Computed values

1. HfZrTi2Si4 [Pmmm], external pressure of 10 GPa: vdW-DF electronic density of states near the Fermi level (within about 0.2 eV) 0.513 states/eV per atom
2. T′-La2CuO4 [I4/mmm]: GGA-PBEsol unit-cell edge length a 3.961 angstrom, c-axis lattice parameter 12.49 angstrom, theoretical density 6.866 g/cm³, nearest-neighbor distance averaged over all atoms 2.194 angstrom; vs lab value: a = 3.778, c = 13.093 Å (tetragonal K2NiF4 type); La2CuO4 (Cmce): density = 7.03 g/cm³ (single crystal, annealed in N2)
3. NiAgCu4 [R-3m]: MACE-MPA-0 (machine-learned potential) (remark: without LO-TO splitting) highest optical phonon frequency at Γ 251 cm⁻¹
4. CsCl-type HgMn, uniaxial [001] strain of +1%: GGA-PBEsol theoretical density 12.55 g/cm³, nearest-neighbor distance averaged over all atoms 2.800 angstrom, shortest Mn–neighbor distance in the first coordination shell 2.800 angstrom, longest Mn bond length in the first coordination shell 2.800 angstrom, mean transverse strain ε_trans -0.502 %
5. CsCl-type YAu: PET-OMAD-S (machine-learned potential) G_Hill 34.43 GPa, VRH Young's modulus 91.50 GPa, stiffness matrix element C11 129.0 GPa, stiffness matrix element C12 69.13 GPa, stiffness matrix element C44 37.79 GPa, ν_VRH 0.329
6. TaMoS2Se2 [P3m1]: PBE+D3(BJ) average volume per atom 19 Å^3/atom
7. Ti3C2Si [P63/mmc]: AM05 electronic density of states near the Fermi level (within about 0.4 eV) 0.309 states/eV per atom
8. Sr2NF (strontium nitride fluoride) [R-3m]: SevenNet-0 (machine-learned potential) wavenumber of the lowest-lying optical phonon at the Brillouin zone centre (negative if imaginary) 93.46 cm⁻¹
9. GaAlAs2 [P3m1]: LDA (remark: without LO-TO splitting) highest optical phonon frequency at Γ 365 cm⁻¹
10. ZnO [R-3m], on the lattice of NiO: GGA-PBEsol (remark: doubtful) theoretical band gap Eg 1.4 eV; vs lab value: unstrained ZnO (P63mc): band gap = 3.3 eV (298 K)
11. FePt2Ni9 [Cmmm], +4.5% biaxial strain in the (001) plane: EAM (force field) average volume per atom 11 Å^3/atom
12. AgAl [P-6m2], -1.6% biaxial strain parallel to (0001): SCAN (remark: doubtful) ΔE vs. the undeformed cell 4.235 meV per atom
13. Nb5MoN6 [Amm2], uniaxial [010] strain of -2%: GGA-PBE electronic density of states near the Fermi level (within about 0.4 eV) 0.212 states/eV per atom, ΔE vs. the undeformed cell 6.866 meV per atom, uniaxial stress (+ tensile, − compressive) -10.51 GPa
14. protoenstatite (magnesium metasilicate), -1.2% biaxial strain parallel to (001): LDA CBM effective mass 0.44 m0
15. ScIn3O6 [R3]: SevenNet-0+D3(BJ) (machine-learned potential) E_f -2.2 eV atom⁻¹
16. PdAu3 [I4/mmm], uniaxial [001] strain of +0.75%: GGA-PBEsol average volume per atom 16 Å^3/atom
17. α-pentatantalum trisilicide [I4/mcm]: rSCAN electronic density of states near the Fermi level (within about 0.4 eV) 0.342 states/eV per atom
18. SrSnTi2O6 [P4/mmm]: GGA-PBEsol theoretical band gap Eg 1.5 eV
19. W3MoS8 [Imm2], uniaxial [100] strain of -3%: PBE+D3(BJ) directionally averaged hole effective mass (harmonic mean) 0.703 m0, ΔE vs. the undeformed cell 12.79 meV per atom, uniaxial stress (+ tensile, − compressive) -8.004 GPa
20. ZrPt2SeTe5 [P3m1]: HSE06 theoretical band gap Eg 0.0 eV
21. GdB6 (gadolinium hexaboride) [Pm-3m]: GGA-PBEsol E_f -0.5 eV atom⁻¹
22. Ge2SnTiO6 [Fm-3m], external pressure of 3 GPa: GGA-PBEsol average volume per atom 12 Å^3/atom
23. AgZn [P4/mmm], Cmmm starting structure: GGA-PBEsol theoretical density 9.487 g/cm³, nearest-neighbor distance averaged over all atoms 2.703 angstrom, unit-cell edge length a 3.048 angstrom, c-axis lattice parameter 3.265 angstrom, closest interatomic contact involving silver 2.703 angstrom
24. Mn3Co3Pt2 [P4mm]: PET-OMat-S (machine-learned potential) (remark: not the ground state; without LO-TO splitting) highest optical phonon frequency at Γ 252 cm⁻¹
25. CdZnSSe [R3m], +0.5% biaxial strain parallel to (0001): HSE06@PBE theoretical minimum direct band gap 1.538 eV; vs lab value: Cd0.5Zn0.5S0.5Se0.5 (wurtzite, P63mc): band gap = 2.43 eV (film, 300 K, optical transmission)
26. KFeZr2O6 [Amm2]: HSE06 (remark: not the ground state) magnetic moment per atom 0.5 μB/atom
27. Ba2ZnSb2 [Ibam], +0.5% biaxial strain parallel to (001): GGA-PBEsol longest Zn bond length in the first coordination shell 2.759 angstrom, out-of-plane strain normal to (001) -0.209 %
28. Sn3Ge7 [R3m], +2.25% biaxial strain in the (0001) plane: GGA-PBE out-of-plane strain normal to (0001) -1.034 %
29. K2Si4O9 [P-1], -1.6% uniaxial strain along [100]: MACE-MPA-0 (machine-learned potential) average volume per atom 17 Å^3/atom; vs lab value: unstrained K2Si4O9 (P63/m): volume = 12.00 Å³/atom (diffraction)
30. Zr2TaNbS4Se4, atomically thin sheet, biaxially strained in plane by +1.5%: r²SCAN (remark: doubtful) electron work function 5.2 eV
31. ZrRuGe2Si2 [C2], -2% uniaxial strain along [010]: GGA-PBEsol (remark: doubtful: the average over energy may be far from the value at the Fermi level itself, and can even change the other way) electronic density of states near the Fermi level (within about 0.2 eV) 0.237 states/eV per atom
32. ZrSi (zirconium monosilicide) [Cmmm]: PET-OMAD-S (machine-learned potential) (remark: doubtful: it relaxed to a cell whose proportions differ from the given one's by over 8%) E_f -0.6 eV atom⁻¹; vs lab value: ZrSi (phase not stated): formation enthalpy = -0.802 eV/atom (298 K)